Calculated properties

GGA-PBE gives the (010) surface of HfO4W (Cmmm, No. 65) (7.0 Å slab) a density of states within about 0.2 eV of the Fermi energy of 0.656 states/eV per atom.

GGA-PBEsol predicts that Al replacing Si (AlSi) in ZnSiO3 (zinc metasilicate) (R32, No. 155) (substitution level 1/8) (remark: doubtful) has a total magnetic moment per cell of 0.195 Bohr magnetons and a maximum local spin moment of 0.015 Bohr magnetons.

PET-OMAD-S (machine-learned potential) predicts that Mo3S8V (Pmm2, No. 25) (remark: doubtful: it includes the strain energy of another functional's geometry) has an E_f of -0.98 eV atom⁻¹.

revPBE gives W replacing Ti (WTi) in BeNi2Ti (P4/mmm, No. 123) (doped with 25% tungsten) a density of states within about 0.4 eV of the Fermi energy of 0.611 states/eV per atom.

PW91 predicts that a neutral Zr interstitial in ZrO2 (P42/nmc) (48-atom cell, O-rich) (remark: doubtful: it includes the strain energy of another functional's geometry) has an E_f of 13.92 eV.

GGA-PBEsol gives P replacing Si (PSi) (site 4 of 9) in Ge7Si9 (P3m1, No. 156) (substitution level 1/27) (remark: doubtful: it includes the strain energy of another functional's geometry) a substitutional energy of 0.37 eV.

GGA-PBEsol predicts that the (001) surface of TaW2 (Fmmm, No. 69) (20.2 Å slab) has a computed band gap of 0.00 eV.

GGA-PBEsol gives a sheet of In3Sb3SeS5Te3 (remark: doubtful: the cell and its end members may not have kept one structure) an enthalpy of mixing from the two-dimensional end members InSbSe2Te and InSbS2Te of the same structure type of 4.045 meV per atom.

DFT-LDA predicts that the (11-20) surface of AlNaSSe (R3m, No. 160) (5.4 Å slab) has an electron affinity (EA) of 3.18 eV.

DFT-LDA predicts that the (11-20) surface of 15R-ZnS (R3m) (7.6 Å film) (remark: doubtful: it includes the strain energy of another functional's geometry) has a surface formation energy of 0.63 J/m².

r²SCAN predicts that Ge replacing Bi (Ge_Bi) in tetragonal scheelite bismuth orthovanadate (substitution level 1/4) (remark: doubtful) has a maximum local spin moment of 0.140 Bohr magnetons.

PET-OMat-S+D3(BJ) (machine-learned potential) predicts that a sheet of 3R-MoSe2 (R3m) (2 layers) has an energy of cleavage of 0.56 J/m².

MACE-MPA-0 (machine-learned potential) predicts that MnP-type PdSi (Pnma) has a volume per atom of 14.7 Å³/atom. As measured, PdSi (Pnma) has a volume of 14.51 Å³/atom (diffraction).

GGA-PBE predicts that wurtzite aluminium phosphide (P6_3mc, No. 186) has a lattice constant a of 3.889 Å and a unit cell dimension c of 6.376 Å.

GGA-PBEsol predicts that TaVN2 (P-6) has an E_f of -1.29 eV atom⁻¹.

GGA-PBEsol predicts that C replacing N (CN) (next to 6 Al) in Al3GaN4 (Pm-3m, No. 221) (substitution level 1/16) (remark: doubtful) has a total magnetic moment per cell of 0.344 Bohr magnetons and a maximum local spin moment of 0.079 Bohr magnetons.